Simulation summary

r2SCAN+rVV10 gives BaSbO2(OH)3 [P1] a shear modulus of 45 GPa and a Young's modulus of 112 GPa.

r²SCAN gives ilmenite-type CaSnO3 a shear modulus of 61.5 GPa and a Young's modulus of 161 GPa. Experimentally, CaSnO3 (Pnma) has a shear modulus of 88 GPa (powder, ultrasonic interferometry).

PBE gives rhombohedral Mg4PdO5 [R-3m] a shear modulus of 93 GPa and a Young's modulus of 231 GPa.

r²SCAN gives Mg3Ir [P63/mmc] a shear modulus of 32 GPa and a Young's modulus of 86 GPa.

r2SCAN+rVV10 predicts that orthorhombic NiIr2Zn5 [Pbam] has a shear modulus of 72 GPa and a Young's modulus of 191 GPa.

r²SCAN gives cubic ZrCu4Zn [F-43m] a shear modulus of 66 GPa and a Young's modulus of 172 GPa.

r²SCAN predicts that stannite Cu2CdSnTe4 has a shear modulus of 21 GPa and a Young's modulus of 54 GPa.

r2SCAN+rVV10 predicts that monoclinic SbO2F [C2/m] has a shear modulus of 50.2 GPa and a Young's modulus of 123 GPa.

r²SCAN gives NaZn4Sb3 [P-6m2] a shear modulus of 12 GPa and a Young's modulus of 34 GPa.

r²SCAN gives triclinic Lu4Ni3O9 [P-1] a shear modulus of 58 GPa and a Young's modulus of 154 GPa.

r²SCAN gives hexagonal YZnGa [P63mc] a shear modulus of 64.1 GPa and a Young's modulus of 152 GPa.

r²SCAN predicts that monoclinic FeSbTe [P21/c] has a shear modulus of 81 GPa and a Young's modulus of 192 GPa.

PBE gives Er2Ir6B [Fm-3m] a shear modulus of 118.6 GPa and a Young's modulus of 304 GPa.

r2SCAN+rVV10 gives layered LiCoO2 [R-3m] a shear modulus of 106 GPa and a Young's modulus of 263 GPa. In experiments on it, the shear modulus is 80 GPa (pulse-echo ultrasound) and the Young's modulus is 198 GPa (pulse-echo ultrasound).

r²SCAN predicts that cubic MoRu2Be20 [Fd-3m] has a shear modulus of 110 GPa and a Young's modulus of 263 GPa.

r2SCAN+rVV10 gives monoclinic CsAs [P21/c] a shear modulus of 5 GPa and a Young's modulus of 13 GPa.

r2SCAN+rVV10 predicts that cubic YKrCl3 [Pm-3m] has a shear modulus of 22 GPa and a Young's modulus of 56 GPa.

r2SCAN+rVV10 predicts that AcBiO3 [P4/nmm] has a shear modulus of 35 GPa and a Young's modulus of 90 GPa.

r²SCAN gives hexagonal LiTi3C2 [P63/mmc] (without spin polarization) a shear modulus of 43 GPa and a Young's modulus of 110 GPa.

r²SCAN gives SrAlSn [P3m1] a shear modulus of 32 GPa and a Young's modulus of 76 GPa.